Simulation summary

| Compound | Symmetry | Functional | Computed bandgap [eV] | observed |
|---|---|---|---|---|
| K2Ga2Te3 | #12 | HSE | 1.80 | - |
| ThZrO4 | #13 | DD-r²SCANH with spin-orbit coupling | 6.83 | - |
| SrZnSi2N4 | #190 | HSE | 3.29 | - |
| Ba2PbO4 | #138 | HSE | 2.49 | Ba2PbO4 (I4/mmm): band gap = 1.45 eV (powder, diffuse reflectance) |
| VCl2 | #227 | r²SCAN+rVV10 | 2.39 | - |
| Li3AlTeO6 | C2 | r²SCAN | 4.26 | - |
| LiAuCl2 | P63/mmc | HSE | 3.98 | - |
| CuMnF4 | #12 | r²SCAN | 0.39 | - |
| GdWB4 | P6/mmm | r²SCAN | 0.00 | - |
| Cs2Li4Te2Se | #139 | G0W0 with spin-orbit coupling | 3.78 | - |
| BaYb4O5 | I4/m | HSE | 0.85 | - |
| RbZnIn2P3 | #156 | HSE | 1.53 | - |
| Li2Cu4AlSi | #123 | r²SCAN | 0.00 | - |
| YbMgSn | #189 | r²SCAN | 0.00 | - |
| MgTeO4 | #13 | r²SCAN | 2.50 | - |
| RbCuNpS3 | Cmcm | r²SCAN | 0.92 | - |
| LuAgOTe | #100 | r²SCAN+D4 | 1.38 | - |
| BaBe2N2 | #140 | r²SCANh | 2.24 | - |
| TeO3 | R-3c | GGA-PBE | 1.18 | band gap = 3.25 eV (VF3-type rhombohedral (phase I, beta-TeO3), powder) |
| BeTe | #136 | HSE | 2.67 | BeTe (F-43m): band gap = 2.8 eV |
| Mg(OH)2 | Cmc21 | HSE | 6.27 | - |
| K2BeP2 | #62 | r²SCAN+rVV10 | 1.68 | - |
| PbHfO3 | #161 | DD-RSH-CAM with spin-orbit coupling | 4.23 | PbHfO3 (perovskite, Pbam): band gap = 3.4 eV (optical measurement) |
| K12Fe24O41 | #10 | r²SCAN+U | 1.03 | - |
| LiRh | #187 | GGA-PBE | 0.00 | band gap = 0 eV (a metal, no gap) |
| scacchite (MnCl2) | #166 | r²SCAN+U+rVV10 | 3.92 | - |
| TlSrScF6 | #216 | r²SCAN0 | 7.95 | - |
| LiAl3Sb2Te2 | #115 | HSE | 2.01 | - |
| K3Ta3O6(BO3)2 | #189 | HSE | 4.24 | band gap = 4.1 eV (powder, solid-state synthesis, later study) |
| Cs3Lu2Cl9 | #160 | HSE | 6.28 | - |
| NbVF6 | I4/m | GGA-PBE | 0.08 | - |
| CuNi(TeO3)2 | P21/m | HSE | 2.67 | - |